Simulation summary

Sn₂SiGe₃ [P3m1] by PBEsol -> lattice constant a 4.188 Å, lattice constant c 10.29 Å, density 5.136 g/cm³, mean distance to the nearest neighbour 2.519 Å, shortest distance from Sn to its first shell of neighbours 2.598 Å, longest distance from Sn to its first shell of neighbours 2.651 Å
Sn3Si5 [R3m] by PET-OMat-S (machine-learned potential) -> volume 26 Å³/atom
Ni5Au3 [I4/mmm], -3% biaxial strain in the (110) plane by PBEsol -> density of states within about 0.2 eV of the Fermi level 1.525 states/eV per atom, spin polarisation near the Fermi level -74.40 %, largest spin moment on one atom 0.641 μB
Be [P63/mmc] by AM05 -> volume 8 Å³/atom; vs expt.: volume = 8.11 Å³/atom (diffraction)
TiTaN2 [I41/amd] by PET-OMAD-S (machine-learned potential) -> volume 10 Å³/atom
molybdenum diselenide, nanosheet by MS2 (remark: without LO-TO splitting) -> highest zone-center phonon frequency 359 cm-1
TaSi₃C₂Ge₂ [P3m1] by PET-MAD-S 1.6 (machine-learned potential) -> lowest optical phonon at the zone centre (negative if imaginary) 40.17 cm⁻¹
A7 antimony by PBE+D3(BJ) (remark: doubtful) -> density of states within about 0.4 eV of the Fermi level 0.183 states/eV per atom